Simulation summary

crystal & symmetry & theory & calculated E$_g$ [eV] & experiment \\
\hline
TiSnOF$_4$ & P4 & HSE06 & 4.6 & - \\
AgInSnS$_4$ & Imma & r²SCAN & 0.9 & - \\
Mg3P2 & P-3m1 & r2SCAN+rVV10 & 1.6 & Mg3P2 (Ia-3): band gap 1.6 eV (approximate value) \\
Rb$_2$TlI$_2$Br & P$\bar{3}$m1 & HSE06 & 4.1 & - \\
Zn$_3$PI$_3$ & Pm & HSE06 & 3.1 & - \\
SnSi4 & Pnma & HSE06+D3 & 0.7 & - \\
LiSc(CN$_2$)$_2$ & C2/m & PBEsol & 2.3 & - \\
MoO$_3$ & Cc & HSE06 & 3.8 & MoO3 (orthorhombic alpha-MoO3, Pnma): band gap 3.2 eV \\
Mg$_4$ZnTe$_5$ & R3m & HSE06 & 2.5 & - \\
CsCuHfTe$_3$ & Cmcm & HSE06 & 0.3 & - \\
Rb$_3$BiO$_4$ & Pmn2$_1$ & r2SCAN+rVV10 & 2.3 & - \\
Sc$_2$Se$_3$ & R$\bar{3}$ & HSE06 & 1.8 & Sc2Se3 (Fddd): band gap 2.13 eV \\
K$_2$TlTe$_6$ & Imm2 & r2SCAN+rVV10 & 0.0 & - \\
K$_3$TlF$_4$ & I4/mmm & HSE06 & 5.2 & - \\
LaCd$_2$SbO$_6$ & R$\bar{3}$ & r²SCAN & 2.6 & - \\
K2NbO3(OH) & Cc & r²SCAN & 2.4 & - \\
TaS$_2$ & P3m1 & r2SCAN+rVV10 & 0.0 & - \\
YGaO3 & R3c & HSE06 & 5.7 & - \\
In2Sb & P-3m1 & PBEsol & 0.0 & - \\
AgAlSnS$_4$ & I$\bar{4}$ & HSE06 & 2.7 & - \\
Ca$_2$InS$_2$I$_3$ & C2/m & r²SCAN & 1.9 & - \\
BN & R3m & HSE06 & 5.5 & BN (h-BN, P63/mmc): band gap 5.97 eV (approximate) \\
Pd2CuIn & I4/mmm & r²SCAN & 0.0 & - \\
alpha-CsSnBr$_3$ & - & evGW0 & 1.3 & - \\
YSe$_2$ & P4/nmm & r2SCAN+rVV10 & 0.0 & - \\
Ti$_2$H & Pn$\bar{3}$m & r²SCAN & 0.0 & - \\
K2PdCl4 & P4/mmm & HSE06 & 3.1 & optical gap 1.83 eV (single crystal, 8 K, optical absorption) \\
RbTiO(BO$_3$) & P3 & HSE06 & 5.0 & - \\
Hg$_3$Ga & Pm$\bar{3}$m & r²SCAN & 0.0 & - \\
In$_2$TiF$_6$ & P6$_3$mc & G0W0 with spin-orbit coupling & 5.2 & - \\
Li$_2$SnGeS$_4$ & I$\bar{4}$2m & r²SCAN & 2.1 & - \\
Tl$_2$BiGaTe$_4$ & I$\bar{4}$2m & HSE06 & 0.6 & - \\